Computed values

Formula; Space group; Case; Method; Result; experiment
t-zirconia; -; (100) surface, 5.4 Å slab; PW91; computed VBM–CBM gap 2.57 eV; bulk ZrO2 (tetragonal, P42/nmc): band gap = 5.8 eV
TaNbCN; Pmm2; oxygen at the nitrogen position (O_N), doped with 25% oxygen; PBE; DOS within ~0.4 eV of E_F 0.450 states/eV per atom; -
PdSeS; Pca21; neutral sulfur monovacancy (V_S), 24 atoms per supercell; r²SCAN+rVV10; "average nearest-neighbor outward relaxation at the defect site -0.153 angstrom; largest atomic shift in the host crystal 0.480 angstrom"; -
B1 strontium telluride; -; -; r²SCAN0; computed VBM–CBM gap 3.34 eV; smallest direct gap = 3.6 eV (optical spectroscopy)